DFT results

Ta6Mo in #12 by DFT-PBE => electronic DOS in a window of about ±0.2 eV centered on the Fermi energy 1.081 states/eV per atom
La3Re2O10 in #12, ε_biax = -2.25% in the (001) plane by SevenNet-l3i5 (machine-learned potential) => volume per atom 13.6 Å3/atom [experiment: unstrained La3Re2O10 (C2/m): volume = 13.31 Å³/atom (diffraction)]
rutile-type CoF2, ε_biax = -3% in the (001) plane by DFT-PBEsol => out-of-plane strain normal to (001) 2.978 %
PbZn4Se5 in #139 by DFT-PBEsol => volume per atom 20.6 Å3/atom
Ru2PtNi in #187 by PET-OMat-S (machine-learned potential) => lowest Γ-point phonon frequency excluding acoustic modes (imaginary reported as negative) 95.80 cm^-1
2H delafossite CuInO2, uniaxial [0001] strain of +2% by DFT-PBEsol => average lateral strain -0.810 %
SrLaGaO4 in #107, uniaxial [110] strain of +1% by PET-OMAD-S+D3(BJ) (machine-learned potential) => strain energy 0.613 meV atom⁻¹, uniaxial stress σ (positive in tension) 1.476 GPa
SiSn in P63mc by GFN1-xTB (tight binding) => volume per atom 27.5 Å3/atom
VCoSi in #38, ε_biax = +1.5% in the (001) plane by DFT-PBEsol => a-axis length 7.372 Å, lattice parameter b 4.779 Å, lattice parameter c 7.936 Å, density 6.555 g/cm³, mean NN distance 2.388 Å, distance from cobalt to the closest atom in its first coordination shell 2.238 Å
ordered NbS1.5Se0.5 in #156, pressure: 1.5 GPa by MS2 => electronic DOS in a window of about ±0.2 eV centered on the Fermi energy 0.858 states/eV per atom
Ba4ZrMn3O12 in #166 by PBE+U => magnetic moment 0.15 Bohr magnetons per atom
InAgO in #111 by DFT-PBEsol => electronic DOS in a window of about ±0.4 eV centered on the Fermi energy 0.214 states/eV per atom